Computed values

Crystal; Space group; measured; Theory; Volume [Å³/atom]
LiIr2Si2; I4/mmm; -; r²SCAN; 15.6
scheelite-type CaMoO4; I41/a; volume = 12.98 Å³/atom (diffraction); r2SCAN+U; 13.0